Simulation summary

## Cr2MoO6 [P312]
PBE results
calculated direct band gap: 0.55 eV

## Fe2NaF6 [No. 3]
r2SCAN+U results
calculated direct band gap: 0.76 eV

## RbSbAs2O8 [No. 147]
r2SCANh results
calculated direct band gap: 4.50 eV
calculated electronic band gap E_g with SOC included: 4.32 eV
crystal density: 4.19 g/cm3
formation energy with respect to competing phases: -12 meV per atom

## LuOBr [No. 59]
HSE06 results
calculated direct band gap: 5.74 eV

## LiGe2N3 [No. 36]
PBE results
calculated direct band gap: 2.71 eV
experiment: optical gap = 3.9 eV (at room temperature, by diffuse reflectance, on a powder)

## Na3LaBi2 [I-42d]
HSE06 results
calculated direct band gap: 1.86 eV

## Hf2CdSrO6 [No. 44]
HSE06 results
calculated direct band gap: 4.43 eV

## LiLuOF2 [Cmcm]
HSE06 results
calculated direct band gap: 6.64 eV

## Cr2VO8As [No. 38]
r²SCAN results
calculated direct band gap: 2.38 eV

## NaBF4 [No. 9]
PBE results
calculated direct band gap: 7.18 eV

## Hg2SI2 [No. 156]
PBE results
calculated direct band gap: 0.50 eV

## AlNaF4 [No. 63]
r2SCAN0 results
calculated direct band gap: 10.56 eV
crystal density: 3.01 g/cm3
formation energy with respect to competing phases: 1 meV per atom